Simulation summary

Calculations on Al2InN3 in No. 36 with PBE0@PBE yield a theoretical energy band gap of 4.13 eV.
With HSE06@PBE, we obtain for NbTaO5 in No. 63 (at 2 gigapascals) a theoretical energy band gap of 3.25 eV.
Calculations on 3R-gallium monoselenide (+3% equibiaxial strain in (0001)) with HSEsol yield a theoretical energy band gap of 0.77 eV. Measurements on unstrained GaSe (R3m) find a band gap of 2.0 eV.
With DFT-HSE06, we obtain for wurtzite AlP in P63mc a theoretical energy band gap of 2.70 eV. In the lab, AlP (F-43m) shows a band gap of 2.5 eV (0 K).
Calculations on ordered InSe0.25S0.75 in No. 6 (applied [001]–[010] shear of +1.2%) with DFT-PBE (remark: doubtful: it relaxed to a cell whose proportions differ from the given one's by over 8%) yield a theoretical energy band gap of 1.51 eV.
With HSEsol, we obtain for PtPdS2 in No. 25 a theoretical energy band gap of 1.01 eV.
With TPSS, we obtain for PbCd3Se4 in Cm a theoretical energy band gap of 1.21 eV.
With DFT-PBEsol, we obtain for orthorhombic niobyl phosphate in No. 62 (+1% [100] uniaxial strain) a theoretical energy band gap of 2.36 eV.
Calculations on PdTe2 in P-3m1 (-1% biaxial strain in the (0001) plane) with DFT-r2SCAN yield a theoretical energy band gap of 0.00 eV. As measured, unstrained PdTe2 (P-3m1) has a band gap of 0 eV (a metal, no gap).
Calculations on hexagonal GeSb4Te7 in P-3m1 with GLLB-SC yield a theoretical energy band gap of 0.39 eV. As measured, GeSb4Te7 (amorphous) has an optical gap of 0.5 eV (film, optical transmission).
With GW (G0W0 from PBE), we obtain for Al3As2Sb in No. 156 (+0.75% [0001] uniaxial strain) a theoretical energy band gap of 1.23 eV.
With DFT-PBE, we obtain for Si4Ge3Sn in Pm (-2% biaxial strain in the (001) plane) a theoretical energy band gap of 0.00 eV.
With DFT-r2SCAN, we obtain for BT2 in No. 5 a theoretical energy band gap of 2.49 eV. In experiments on it, the optical gap is 3.4 eV (roughly, at an unstated temperature, from the optical absorption edge, on a single crystal).
Calculations on B2 tin antimonide with DFT-PBE yield a theoretical energy band gap of 0.00 eV. Experimentally, SnSb (phase not stated) has a band gap of 0 eV (a metal, no gap).
Calculations on moschelite (dimercury diiodide) (-0.75% [100] uniaxial strain) with LAK yield a theoretical energy band gap of 1.85 eV. Measurements on HgI (I4/mmm) find a band gap of 2.37 eV (at 300 K, by optical absorption, on a single crystal).
With r2SCAN+rVV10, we obtain for Pt2SnSb2Te6 in No. 160 (-1% equibiaxial strain in (0001)) a theoretical energy band gap of 0.00 eV.
Calculations on ordered Sn0.125Ge0.875Se in No. 8 (+2.4% equibiaxial strain in (001)) with PBE0@PBE yield a theoretical energy band gap of 2.23 eV.
With SCAN, we obtain for Al3AsSb2 in I-4m2 a theoretical energy band gap of 1.21 eV.
With GW (G0W0 from PBE), we obtain for NaCl-type strontium monotelluride a theoretical energy band gap of 2.74 eV. Experimentally, SrTe (Fm-3m) has a smallest direct gap of 3.6 eV (optical spectroscopy).
Calculations on ordered Mg2Ge0.5Si0.5O4 in No. 156 (+0.8% [0001] uniaxial strain) with HSE06@PBE yield a theoretical energy band gap of 5.85 eV.
Calculations on MoPbS4 in No. 65 with RPBE yield a theoretical energy band gap of 0.00 eV.
With HSE06@PBE, we obtain for Hf2ZrMoO8 in Amm2 a theoretical energy band gap of 2.84 eV.
With DFT-PBE, we obtain for ordered Cs0.5Rb0.5SrCl3 in No. 38 a theoretical energy band gap of 5.22 eV.
Calculations on Sn2BiAuO6 in No. 25 with HSE06@PBE yield a theoretical energy band gap of 1.28 eV.
Calculations on SiGe5N8 in Pm with HSE06@PBE yield a theoretical energy band gap of 4.01 eV.
With DFT-PBE, we obtain for InGaAl2N4 in Pm (+3% shear strain between [001] and [010]) a theoretical energy band gap of 1.57 eV.
Calculations on Y3GeN3O2 in No. 42 (-0.75% equibiaxial strain in (001)) with HSE06@PBE yield a theoretical energy band gap of 3.51 eV.
Calculations on NbIrS in No. 31 (constrained to the IrSbS lattice) with DFT (LDA) yield a theoretical energy band gap of 0.30 eV.
With DFT-HSE06, we obtain for ordered Sc0.5Al0.5N in No. 156 a theoretical energy band gap of 4.39 eV.
With HSE06@PBE, we obtain for Bi2OSe2 in No. 129 a theoretical energy band gap of 1.01 eV.
Calculations on cubic antiperovskite Ba3NAs (-0.5% [111] uniaxial strain) with PBE0 yield a theoretical energy band gap of 0.85 eV.
Calculations on lanthanum gallium oxide in No. 140 (constrained to the LaAlO3 lattice) with vdW-DF yield a theoretical energy band gap of 3.72 eV. When unstrained LaGaO3 (orthorhombic perovskite, Pnma) is measured, the band gap is 4.4 eV.